MACE-MPA-0+D3(BJ) (machine-learned potential) predicts that monoclinic Al8P3As5 (space group P2, No. 3) has a ΔE_f of -0.48 eV atom⁻¹. Experiment gives SiC (hexagonal, P63mc) a band gap of 3.26 eV. LAK predicts that rock-salt SiC (space group Fm-3m) has a calculated energy gap of 0.00 eV. DFT-PBE predicts that orthorhombic Na2TaNbO6 (space group Pmm2, No. 25) (remark: doubtful: it includes the strain energy of another functional's geometry) has an energy difference ΔE with respect to the Pm phase of 0.79 meV atom⁻¹. MACE-MPA-0 (machine-learned potential) gives tetragonal Zr4CBi4 (space group I4/mmm, No. 139) a cell volume per atom of 32.5 Å³ per atom. When unstrained BPO4 (I-4) is measured, the volume is 10.38 Å³/atom (diffraction). DFT-r2SCAN predicts that cristobalite-like boron phosphate (-0.5% uniaxial strain along [100]) has a cell volume per atom of 10.5 Å³ per atom. As measured, KAg2PS4 (I-42m) at ambient pressure has a volume of 22.56 Å³/atom (diffraction). DFT-PBEsol predicts that KAg2PS4 (space group I-42m) (at 6 GPa) has a cell volume per atom of 19.4 Å³ per atom. SevenNet-l3i5 (machine-learned potential) gives trigonal SnSiC2 (space group P3m1, No. 156) (remark: without LO-TO splitting) a highest-frequency Γ mode without LO–TO splitting of 847 1/cm. In experiments on AgInS2 (I-42d), the band gap is 1.9 eV (chalcopyrite). DFT (LDA) gives chalcopyrite AgInS2 (space group I-42d) a calculated E_g^dir of 0.342 eV. DFT-PBEsol predicts that cubic YAg3C (space group Pm-3m, No. 221) (on the lattice of ScAg3C) has an average DOS within approximately ±0.2 eV of the Fermi level of 0.698 states/eV per atom. DFT-PBEsol predicts that monoclinic Gd2Ru3Fe3Si4 (space group P2/m, No. 10) (remark: doubtful) has a magnetization M of 0.83 μ_B/atom. DFT-PBE predicts that cubic Ba2PbSnO6 (space group Fm-3m, No. 225) has a ΔE_f of -1.91 eV atom⁻¹. DFT-PBE predicts that tetragonal TiGeO4 (space group P-4m2, No. 115) has a calculated energy gap of 1.86 eV. HSE06@PBE gives tetragonal Pb2BiTaO6 (space group I4/m, No. 87) a calculated energy gap of 2.39 eV. When unstrained Nb3B4 (Immm) is measured, the volume is 10.97 Å³/atom (diffraction). PET-OMAD-S (machine-learned potential) predicts that Nb3B4 (space group Immm) (-2% biaxial strain in the (001) plane) has a cell volume per atom of 10.0 Å³ per atom. r²SCAN+rVV10 gives hexagonal boron arsenide (BAs) (space group P63/mmc, No. 194) (remark: doubtful: two programs disagree under rev-vdW-DF2) a lattice parameter c of 7.481 Å. DFT (LDA) gives W2MoGeSi5 (space group Fmm2) (+0.8% biaxial strain in the (001) plane) an a of 4.560 Å, a b of 13.70 Å, a lattice parameter c of 7.809 Å, a density of 9.213 g/cm3, a mean NN distance of 2.578 Å and a shortest Ge–X distance (X in the first shell) of 2.587 Å.